Formula; Space group; Method; Result; observed
SrCa3Sn4O12; Pm; r²SCAN, quasi-harmonic to first order; "mean linear thermal expansion coefficient at 300 K from r2SCAN 8.1 ppm/K; mean linear CTE (300–1000 K, r2SCAN) 9.5 ppm/K; thermodynamic Gruneisen parameter γ_th at T = 300 K from the r2SCAN meta-GGA 1.49; (∂P/∂T)_V at 300 K (r2SCAN) 3.88 MPa/K; r2SCAN a-axis CTE at 300 K 12.0 ppm/K; linear thermal expansion coefficient along the b axis at 300 K (r2SCAN) 10.8 ppm/K"; -
LaNbO4; P21/c; r²SCAN, quasi-harmonic to first order; "mean linear thermal expansion coefficient at 300 K from r2SCAN 7.7 ppm/K; mean linear CTE (300–1000 K, r2SCAN) 8.6 ppm/K; thermodynamic Gruneisen parameter γ_th at T = 300 K from the r2SCAN meta-GGA 1.21; (∂P/∂T)_V at 300 K (r2SCAN) 2.86 MPa/K; r2SCAN a-axis CTE at 300 K 9.7 ppm/K; linear thermal expansion coefficient along the b axis at 300 K (r2SCAN) 10.8 ppm/K"; "LaNbO4 (C2/c): linear thermal expansion coefficient 16 10⁻⁶/K (polycrystal, 100% dense, 323 to 773 K, dilatometry); LaNbO4 (fergusonite, C2/c): linear thermal expansion coefficient 17.3 10⁻⁶/K (298 to 773 K, undoped, from unit cell expansion, HT-XRD)"
face-centered cubic Tm; -; r²SCAN, quasi-harmonic to first order; "mean linear thermal expansion coefficient at 300 K from r2SCAN 9.1 ppm/K; mean linear CTE (300–1000 K, r2SCAN) 10.2 ppm/K; thermodynamic Gruneisen parameter γ_th at T = 300 K from the r2SCAN meta-GGA 0.77; (∂P/∂T)_V at 300 K (r2SCAN) 1.09 MPa/K"; "Tm (P63/mmc): linear thermal expansion coefficient 13.3 10⁻⁶/K (polycrystal, 295 K, CRC Handbook value); Tm (close-packed, P63/mmc): Grüneisen parameter 1.1"
Ba4Mo6O19; I23; r²SCAN, quasi-harmonic to first order; "mean linear thermal expansion coefficient at 300 K from r2SCAN 5.7 ppm/K; mean linear CTE (300–1000 K, r2SCAN) 6.7 ppm/K; thermodynamic Gruneisen parameter γ_th at T = 300 K from the r2SCAN meta-GGA 0.89; (∂P/∂T)_V at 300 K (r2SCAN) 1.95 MPa/K"; -
Hf8Ti3Ta5Al12; Cmm2; r²SCAN, quasi-harmonic to first order; "mean linear thermal expansion coefficient at 300 K from r2SCAN 7.4 ppm/K; mean linear CTE (300–1000 K, r2SCAN) 7.9 ppm/K; thermodynamic Gruneisen parameter γ_th at T = 300 K from the r2SCAN meta-GGA 1.42; (∂P/∂T)_V at 300 K (r2SCAN) 3.06 MPa/K"; -
HgAl2SiSb4; I-42m; r²SCAN, quasi-harmonic to first order; "mean linear thermal expansion coefficient at 300 K from r2SCAN 6.1 ppm/K; mean linear CTE (300–1000 K, r2SCAN) 6.7 ppm/K; thermodynamic Gruneisen parameter γ_th at T = 300 K from the r2SCAN meta-GGA 0.76; (∂P/∂T)_V at 300 K (r2SCAN) 0.97 MPa/K"; -
MgAl2S4; I-4; r²SCAN, quasi-harmonic to first order; "mean linear thermal expansion coefficient at 300 K from r2SCAN 6.4 ppm/K; mean linear CTE (300–1000 K, r2SCAN) 7.4 ppm/K; thermodynamic Gruneisen parameter γ_th at T = 300 K from the r2SCAN meta-GGA 0.53; (∂P/∂T)_V at 300 K (r2SCAN) 0.83 MPa/K"; -
Mg2GeO4; Fd-3m; r²SCAN, quasi-harmonic to first order; "mean linear thermal expansion coefficient at 300 K from r2SCAN 6.8 ppm/K; mean linear CTE (300–1000 K, r2SCAN) 8.8 ppm/K; thermodynamic Gruneisen parameter γ_th at T = 300 K from the r2SCAN meta-GGA 1.20; (∂P/∂T)_V at 300 K (r2SCAN) 3.49 MPa/K"; -